We ran PBE on Mn5Pt2Pd3 (P2/m, monoclinic) (under biaxial strain of +2.4% in the (010) plane) and found that its N(E) within ~0.2 eV of EF is 0.435 states/eV per atom, its DOS spin polarization near EF is -32.32 %, its maximum atom-resolved spin moment is 3.960 μB, its total energy per atom referenced to zero strain is 12.03 meV atom⁻¹ and its mean in-plane stress (negative in compression) is 5.312 GPa.

When tellurium (Te) (C2/m, monoclinic) (at 1 GPa) is calculated with PET-OMat-S (machine-learned potential), the atomic volume is 32.7 Å³/atom. Measurements on Te (P3221) at ambient pressure find a volume of 33.77 Å³/atom (diffraction).

We ran LDA on nickel monosilicide (NiSi) (P4/mmm, tetragonal) and found that its heat of formation is -0.38 eV per atom. Experimentally, NiSi (Pnma) has a formation enthalpy of -89.9 kJ/mol, or -0.466 eV/atom (298 K).

We ran r2SCAN on lithium hydride (LiH) (Fm-3m, cubic) and found that its heat of formation is -0.46 eV per atom. Measurements on LiH (Fm-3m) find a formation enthalpy of -21.6 kcal/mol (298 K, calorimetry).

When SnSi3Ge4 (Pmm2) is calculated with PET-OMat-S (machine-learned potential) (remark: without LO-TO splitting), the highest-frequency Γ mode without LO–TO splitting is 390 cm^-1.

We ran PBE on zinc tin trioxide (ZnSnO3) (R32, rhombohedral) (under biaxial strain of +1.2% in the (0001) plane) and found that its atomic volume is 12.1 Å³/atom.

When Sr3Hg (Fm-3m, cubic) (lattice fixed to that of Sr3In) is calculated with PBE, the N(E) within ~0.2 eV of EF is 0.926 states/eV per atom and the ⟨vF⟩ is 2.975 10⁵ m/s.

We ran r2SCAN on WFe2B3 (Amm2) and found that its magnetic moment per atom is 0.70 μ_B/atom.

We ran PBEsol on Na6CSe (Pmmm, orthorhombic) and found that its density ρ is 1.696 g cm⁻³, its average nearest-neighbor distance is 2.602 Å, its lattice parameter a is 4.907 Å, its unit cell dimension b is 5.335 Å, its cell length c is 8.563 Å and its mean Se-site bond distance (CN = 8) is 2.912 Å.

We ran PBEsol on ordered Ba0.5Sr0.5PtAs (P-3m1, trigonal) (uniaxial strain ε = -3% along [11-20]) and found that its N(E) within ~0.2 eV of EF is 0.625 states/eV per atom, its total energy per atom referenced to zero strain is 7.053 meV atom⁻¹ and its σ (uniaxial, tension positive) is -2.855 GPa.

We ran HSE03 on YSc4InN6 (P4mm, tetragonal) and found that its theoretical band gap Eg is 0.93 eV.

When Mo3SnSe8 (P-6m2, hexagonal) is calculated with rev-vdW-DF2, the atomic volume is 21.7 Å³/atom.

When a free-standing 2D crystal of Sn2SO is calculated with HSE06@PBE, the theoretical band gap Eg is 2.01 eV.

When rhombohedral tetraaluminium tricarbide (+3% biaxial strain parallel to (0001), zero out-of-plane strain) is calculated with PBEsol (remark: without LO-TO splitting), the highest-frequency Γ mode without LO–TO splitting is 843 cm^-1. When Al4C3 (R-3m) is measured, the highest zone-centre phonon is 864 cm⁻¹ (the highest of six Raman-active modes, at room temperature, by Raman spectroscopy, on a powder).

We ran PBEsol on Li4H4SeSO10 (P1) (+0.5% uniaxial strain along [100]) and found that its atomic volume is 10.7 Å³/atom.

We ran PBEsol on cubic monostrontium ruthenate (Pm-3m, cubic) (at 12 GPa) (remark: not the ground state) and found that its magnetic moment per atom is 0.19 μ_B/atom. When SrRuO3 (Pnma) at ambient pressure is measured, the saturation moment per atom is 0.32 μB.

We ran LDA on ordered Ta0.5Nb0.5WS4 (Cmmm, orthorhombic) and found that its N(E) within ~0.4 eV of EF is 0.442 states/eV per atom.

When ordered CdS0.5Se0.5 (P4/mmm, tetragonal) (uniaxial strain ε = +1.6% along [001]) is calculated with MACE-MPA-0 (machine-learned potential), the total energy per atom referenced to zero strain is 1.426 meV atom⁻¹ and the σ (uniaxial, tension positive) is 1.240 GPa.

When B20 ruthenium monosilicide is calculated with MACE-MPA-0 (machine-learned potential), the minimum optical phonon frequency ω_min at the Γ point (imaginary modes negative) is 120.2 cm^-1.

When HfSnO4 (Cmmm, orthorhombic) ([010], [001] shear strain component = +1.5%) is calculated with PBE (remark: without LO-TO splitting), the highest-frequency Γ mode without LO–TO splitting is 725 cm^-1.

We ran PBE on VWCr2N2 (P4mm, tetragonal) (remark: doubtful) and found that its N(E) within ~0.2 eV of EF is 0.471 states/eV per atom.

We ran PBEsol on TeSe5 (P1, triclinic) (uniaxial strain ε = -2% along [001]) (remark: without LO-TO splitting) and found that its highest-frequency Γ mode without LO–TO splitting is 207 cm^-1.

We ran PBE on CoNiSi4 (P4/mmm, tetragonal) (under biaxial strain of +0.5% in the (001) plane) and found that its N(E) within ~0.2 eV of EF is 0.201 states/eV per atom, its total energy per atom referenced to zero strain is 0.302 meV atom⁻¹ and its mean in-plane stress (negative in compression) is 0.960 GPa.

We ran PET-OMAD-S (machine-learned potential) on MoRu3 (P3m1, trigonal) and found that its atomic volume is 13.8 Å³/atom.

When In2GeSiO7 (Cm) (-1.5% uniaxial strain along [100]) is calculated with PBEsol, the maximum distance from O to its first-shell neighbors is 1.766 Å and the average transverse strain is 0.500 %.

We ran PBE on LuCoGe (Pnma, orthorhombic) and found that its lattice parameter a is 6.731 Å, its unit cell dimension b is 4.175 Å and its cell length c is 7.117 Å.

We ran LDA on ordered SnGeS1.5Se1.5 (C2/m, monoclinic) and found that its N(E) within ~0.2 eV of EF is 0.386 states/eV per atom.

When ordered Mo0.5W0.5Co2 (P-6m2, hexagonal) is calculated with PBEsol, the atomic volume is 11.6 Å³/atom.

When ordered AlSe0.5S0.5 (P-6m2, hexagonal) is calculated with PET-OMAD-S+D3(BJ) (machine-learned potential), the single-crystal elastic constant C44 is 13.73 GPa.

When Pb2SnTiO6 (P4mm) (+2.4% uniaxial strain along [110]) is calculated with PET-MAD-S 1.6 (machine-learned potential), the atomic volume is 13.4 Å³/atom.

We ran PBE on TiBiSc2O6 (R32, rhombohedral) (lattice fixed to that of TiYSc2O6) and found that its average nearest-neighbor distance is 2.002 Å and its mean Bi-site bond distance (CN = 3) is 2.277 Å.

When AlBN2 (P-3m1) is calculated with TPSS, the N(E) within ~0.2 eV of EF is 0.360 states/eV per atom.